RhPt5Cu2Al2 in Amm2 / r²SCAN / ΔE<sub>f</sub>: -0.6 eV per atom
triclinic Hf2 N10 Na1 Sr3 Ta3 in No. 1 / r²SCAN / total magnetic moment per atom: 0.0 μB/atom
tetragonal gallium tantalum selenide (GaTa<sub>52</sub>Se<sub>27</sub>) in No. 79, scheme: MBD-FI, parts: layers / HSE06 without dispersion (on r2SCAN+D4's structures) / HSE06 exfoliation energy without dispersion correction: 1.7 meV/Å^2
orthorhombic As1 Sc2 Si1 in No. 63, (101) surface / r2SCAN+rVV10 / work function Φ: 4.1 eV
Cd6Te5S in Cm / r2SCAN+rVV10 / ΔE<sub>f</sub>: -0.5 eV per atom
tetragonal neodymium iron silicide (NdFeSi) in No. 129 / r2SCAN+rVV10 / ΔE<sub>f</sub>: -0.5 eV per atom
BaScS2 in R-3m / r²SCAN / average volume per atom: 24 A^3/atom
tetragonal ordered Mg<sub>0.2</sub>Zn<sub>0.8</sub>MoGa<sub>2</sub> in No. 87, (130) surface / r²SCAN / surface formation energy: 1.8 J m-2
orthorhombic calcium tin oxide (Ca<sub>3</sub>Sn<sub>2</sub>O<sub>7</sub>) in No. 36, Na<sub>Ca</sub> / r2SCAN, against HSE06's band edges / trap depth of the deepest defect level, relative to the nearest band edge: 1.22 eV / acceptor charge transition level referenced to the VBM: 1.22 eV / classical carrier capture barrier ΔE<sub>b</sub>: 0.91 eV / acceptor-related emission peak energy: 2.06 eV
orthorhombic Fe-Pt compound Fe<sub>13</sub>Pt<sub>3</sub> in No. 38, (100) surface / r²SCAN / surface formation energy: 2.4 J m-2
monoclinic Ag5 Hg2 In5 O48 S12 in No. 10 / HSE06 / average volume per atom: 15 A^3/atom
Sb3Te2S2 in C2/m / r2SCAN+rVV10 / ρ: 5.49 g/cc / decomposition energy (negative if stable): 120 meV atom⁻¹ / crystal binding energy relative to isolated atoms: 2.86 eV per atom / DOS at the Fermi level: 0.24 per eV per atom
monoclinic cesium sodium magnesium germanide (Cs<sub>13</sub>NaMgGe<sub>16</sub>) in No. 14 / r²SCAN / B<sub>0</sub>: 13 GPa
trigonal thallium zinc rhodium selenide (TlZn<sub>2</sub>RhSe<sub>4</sub>) in No. 164, elements: metals / HSE06 / minimum anti-site pair energy: 2.40 eV
orthorhombic Cu3 Sb1 Se3 in No. 62 / HSE06+D3 / computed band gap: 1.4 eV [measured: band gap 0.95 eV (powder, 295 K, optical absorption edge)]
orthorhombic Hf-Re-Os-Ag compound Hf<sub>12</sub>Re<sub>5</sub>Os<sub>4</sub>Ag<sub>5</sub> in No. 65 / r²SCAN / ΔE<sub>f</sub>: -0.4 eV per atom